With PBE0@PBE, we obtain for Zn₃CdSe₄ (space group P4̄3m) a calculated largest spacing between adjacent energy levels near the Fermi level of 2.518 eV and a calculated occupied-unoccupied gap of 2.518 eV. When Zn3CdSe4 (alloy, F-43m) is measured, the band gap is 2.46 eV (film, 15 K, photoluminescence).